First-principles data

Within r²SCAN+U, tetracalcium aluminoferrite (Ca2FeAlO5) (#46) is found to have an average volume per atom of 12.0 Å3/atom. cubic holmium oxide was studied in HSE (remark: 4f levels left out), where its theoretical energy band gap equals 5.53 eV. Experiment gives it a band gap of 5.3 eV. Within r²SCAN with the gap of HSE06, with independent particles, In2Sr4O7 (#14) is found to have a highest principal refractive index n_max (λ → ∞) of 1.91 and an oscillator energy in the single-oscillator model of refractive index dispersion of 8.2 eV. FeMn5 (#65) was studied in r²SCAN, where its average volume per atom equals 13.5 Å3/atom. The (0001) surface of AlGeSe3 (P-31m) was studied in r²SCAN+D4, where its surface energy per unit area equals 0.11 J m⁻². ZrCe4O10 (#166) was studied in HSE, where its theoretical minimum direct band gap equals 3.42 eV. Within GGA-PBEsol, PbCoGe (#216) is found to have a shear modulus μ of 16 GPa and an E of 45 GPa. Within r²SCAN, Ti2SrO5 (#63) is found to have an average volume per atom of 12.2 Å3/atom. As measured, Ti2SrO5 (Cmm2) has a volume of 24.65 Å³/atom (diffraction). Sr2TeCl2 (#164) was studied in r²SCAN+rVV10, where its average volume per atom equals 31.6 Å3/atom. Within r²SCAN+rVV10, ScTeS (Cmcm) is found to have a density of 4.54 g cm⁻³, an E_hull (compound itself excluded from the hull) of 92 meV per atom, a cohesive energy Ec of 4.80 eV atom⁻¹ and a N(EF) of 0.26 per eV per atom. Within GGA-PBEsol, the (101) surface of Co4Be3B (P4/mmm) is found to have a surface energy per unit area of 3.12 J m⁻². Within r²SCAN+U, ZnNiGeO4 (P4122) is found to have a bulk modulus B of 193 GPa. The (111) face of Ga5GeAs3Te (#1) was studied in r²SCAN+rVV10, where its surface energy per unit area equals 0.87 J m⁻². Ca4OF6 (#137) was studied in r²SCAN, where its bulk modulus B equals 86 GPa. The (10-2) surface of HfSe3 (P21/m) was studied in r²SCAN+rVV10, where its surface energy per unit area equals 0.37 J m⁻². Within r²SCAN with the gap of HSE06, with independent particles, Ba3Si2B6O16 (#2) is found to have a k (film, λ = 532 nm) of 0.00 and an index of refraction of the film at 532 nm of 1.69.